PBEsol run on MoReS3Te (P3m1), neutral Te vacancy, 24-atom cell, from the pure elements (remark: doubtful: it includes the strain energy of another functional's geometry) finished: formation enthalpy = -0.19 eV
r2SCAN+D4 run on InGa₃Se₄ (P2₁/m, no. 11), 2D slab, 1 monolayer (remark: doubtful) finished: electron affinity (EA) = 3.77 eV
PBEsol run on HfTiO₄ (Pmc2₁, no. 26) finished: density = 4.395 g/cm³, mean nearest-neighbour distance = 1.891 Å, a-axis lattice constant = 3.850 Å, lattice parameter b = 9.294 Å, cell parameter along the c axis = 6.132 Å, average distance from Hf to its 5 nearest neighbors = 2.003 Å; vs measured: HfTiO4 (Pbcn): density = 7.21 g/cm³
SevenNet-0 (machine-learned potential) run on MnZn (Pm-3m), (110) surface, 12.5 Å film finished: γ_surf = 1.14 J m-2
PBE run on Ti3Ni4 (R-3), Pt substituting for Ni (8-fold site), 6.25% Pt finished: a-axis lattice constant = 11.31 Å, cell parameter along the c axis = 5.084 Å, doped-site bond distance d_avg, averaged over the 8 nearest neighbours = 2.604 Å, atomic volume change ΔΩ/Ω0 = 1.630 %
LDA run on alpha-Ge₃N₄, neutral N vacancy (V_N) (site 3 of 4), nitrogen-rich, 28 atoms/cell (remark: doubtful: it includes the strain energy of another functional's geometry) finished: formation enthalpy = 3.46 eV
r²SCAN run on Ni₃Fe (I4/mmm, no. 139), (100) face, 7.0 Å thick film finished: net magnetization = 1.29 μB/atom
rev-vdW-DF2 run on NaTaO3 (R3c), (11-20) surface, 5.5 Å film finished: electron affinity (EA) = 2.05 eV
HSE06@PBE run on α-GeSe (Pnma), sheet, 1 layer finished: calculated band gap = 1.62 eV; vs measured: GeSe (Pnma): band gap = 1.26 eV (nanostructure, 4 layers, diffuse reflectance)
HSE06 run on Mg₃STe₂ (P-3m1, no. 164), (11-20) face, 8.0 Å thick film finished: ionization potential = 5.37 eV
HSE06 run on Ge₂ScSbTe₅ (Cm, no. 8) finished: calculated lowest direct bandgap = 0.911 eV
PBEsol run on PdPTe (Cm, no. 8) finished: density of electronic states g(E) within roughly 0.2 eV on either side of the Fermi level = 0.423 states/eV per atom, Fermi velocity averaged over the Fermi surface = 7.615 10⁵ m/s
PBE run on MnMoN2 (P63/mmc) finished: density of electronic states g(E) within roughly 0.2 eV on either side of the Fermi level = 0.398 states/eV per atom, maximum local spin moment = 2.278 Bohr magnetons
LDA run on InP finished: a-axis lattice constant = 5.833 Å; vs measured: a = 5.868 Å (300 K)
PET-OMat-S+D3(BJ) (machine-learned potential) run on half-Heusler ZrCoBi, neutral Co vacancy (V_Co), vs. pure elements, 48 atoms/cell finished: formation enthalpy = 1.49 eV
PBE+D3(BJ) run on Sn2S3Se (P3m1), under +1% of biaxial strain in the (0001) plane finished: calculated maximum gap around the Fermi energy = 0.719 eV, calculated occupied-unoccupied gap = 0.719 eV
r²SCAN run on orthorhombic CrVO₄ (Cmcm, no. 63) (remark: doubtful: it includes the strain energy of another functional's geometry) finished: E_form = -2.50 eV/atom
r²SCAN run on TiVGe₄ (F222, no. 22) finished: cell volume per atom = 15.1 A^3/atom
PET-OMat-S (machine-learned potential) run on PtPd3Ge4 (Cmc21) finished: E_form = -0.46 eV/atom
HSE03 run on Hg₃Zn₃SeTe₅ (P3m1, no. 156) finished: calculated maximum gap around the Fermi energy = 0.411 eV, calculated occupied-unoccupied gap = 0.411 eV
r²SCAN run on monoclinic NaOH (P21/m), (010) surface, 8.4 Å film (remark: doubtful: it includes the strain energy of another functional's geometry) finished: γ_surf = 0.51 J m-2
MACE-MPA-0+D3(BJ) (machine-learned potential) run on GaAlAsP (P3m1, no. 156) finished: highest Γ-point phonon frequency of the simulation cell = 406.5 1/cm
vdW-DF-C09 run on wurtzite AlN (P63mc), (11-20) surface, 9.4 Å film finished: ionization potential = 5.94 eV; vs measured: AlN (P63mc): ionisation energy = 9.5 eV (air-exposed epitaxial film, unchanged after sputter and anneal, synchrotron ARUPS)
HSE06@PBE run on ZrO2 (P42/nmc), Bi substituting for Zr, 1 in 8 finished: calculated maximum gap around the Fermi energy = 3.837 eV, calculated occupied-unoccupied gap = 0.813 eV, total spin magnetic moment of the cell = 1 Bohr magnetons, maximum local spin moment = 0.176 Bohr magnetons; vs measured: undoped ZrO2 (tetragonal, P42/nmc): band gap = 5.8 eV